- ZrNbAl$_6$ [Cmmm]: DFT (LDA) DOS within ~0.2 eV of E$_F$ 0.269 states/eV per atom
- LaN (lanthanum mononitride) [P6$_3$/mmc]: DFT (r2SCAN) formation enthalpy -1.48 eV atom⁻¹ [experimental value: LaN (Fm-3m): formation enthalpy -303.3 kJ/mol (298 K, Barin thermochemical tables)]
- CaAg2Se2 [P-3m1]: DFT (r2SCAN) mean atomic volume 23.2 Å^3/atom
- Cd5STe4 [I-4]: Stillinger-Weber (force field) mean atomic volume 32.0 Å^3/atom
- KNaSbH [P3m1]: HISS (remark: without LO-TO splitting) top zone-centre optical mode 1767 cm⁻¹
- HfMoS$_2$Te$_2$ [P$\bar{6}$m2]: MVS calculated band gap E$_g$ 0.00 eV
- NiIr3Co4 [C222]: PBEsol+SOC net magnetic moment μ 0.76 μB/atom
- TiSiC$_2$ [Cm]: hybrid DFT (HSE06) calculated band gap E$_g$ 1.85 eV
- Ni$_7$Hg [Fm$\bar{3}$m]: hybrid DFT (HSE06) formation enthalpy 0.03 eV atom⁻¹
- Au4Sn2Se3STe2 [P1]: DFT-PBEsol formation enthalpy -0.08 eV atom⁻¹
- Be2SbN3 [Cmc21]: GW (G0W0@r²SCAN) calculated minimum direct band gap 3.397 eV
- Co$_2$NiSi$_3$P$_6$ [C2]: DFT (r2SCAN) shortest center-to-vertex distance in the P coordination polyhedron 2.149 Å, distance from P to its farthest first-shell neighbor 2.267 Å